Calculated properties

cubic HfFeRhIn (space group F-43m) | r2SCAN | elastic tensor component C44 111.4 GPa | ν_VRH 0.269 | longitudinal wave velocity of the polycrystalline aggregate 5.213 km/s | vt (polycrystal) 2.930 km/s | Debye temperature derived from elastic moduli 387.4 K
ZnHg5S2Te4 (space group P3m1) | Stillinger-Weber (force field) | elastic tensor component C44 15.41 GPa | ν_VRH 0.350 | longitudinal wave velocity of the polycrystalline aggregate 3.056 km/s | vt (polycrystal) 1.468 km/s | Debye temperature derived from elastic moduli 158.7 K
Mg4PdHg2 (space group R-3m), on the lattice of Mg4PdZn2 | MACE-MPA-0 (machine-learned potential) | elastic tensor component C44 24.00 GPa | ν_VRH 0.353 | longitudinal wave velocity of the polycrystalline aggregate 4.017 km/s | vt (polycrystal) 1.917 km/s | Debye temperature derived from elastic moduli 241.3 K
tetragonal RuCo3CuAl3 (space group P4mm) | MACE-MPA-0 (machine-learned potential) | elastic tensor component C44 109.5 GPa | ν_VRH 0.294 | longitudinal wave velocity of the polycrystalline aggregate 6.467 km/s | vt (polycrystal) 3.492 km/s | Debye temperature derived from elastic moduli 500.5 K
AlB2-type CrB2 (space group P6/mmm) | r²SCAN+rVV10 (remark: doubtful) | elastic tensor component C44 174.2 GPa | ν_VRH 0.188 | longitudinal wave velocity of the polycrystalline aggregate 9.986 km/s | vt (polycrystal) 6.192 km/s | Debye temperature derived from elastic moduli 1023 K [experiment: C44 143.1 GPa (single crystal, 300 K, rectangular parallelepiped resonance), Poisson's ratio 0.206 (single crystal, 300 K, rectangular parallelepiped resonance), Debye temperature 726 K]
tetragonal Pd8Ag (space group I4/mmm) | EAM (force field) | elastic tensor component C44 66.66 GPa | ν_VRH 0.384 | longitudinal wave velocity of the polycrystalline aggregate 4.539 km/s | vt (polycrystal) 1.968 km/s | Debye temperature derived from elastic moduli 268.8 K
NbWPt6 (space group P4/mmm) | MACE-MPA-0 (machine-learned potential) | elastic tensor component C44 94.46 GPa | ν_VRH 0.352 | longitudinal wave velocity of the polycrystalline aggregate 4.419 km/s | vt (polycrystal) 2.111 km/s | Debye temperature derived from elastic moduli 281.0 K
rhombohedral In3Al2P5 (space group R3m) | PET-OMat-S (machine-learned potential) | elastic tensor component C44 32.04 GPa | ν_VRH 0.274 | empirically predicted hardness HV 5.397 GPa | longitudinal wave velocity of the polycrystalline aggregate 5.484 km/s | vt (polycrystal) 3.060 km/s | Debye temperature derived from elastic moduli 351.3 K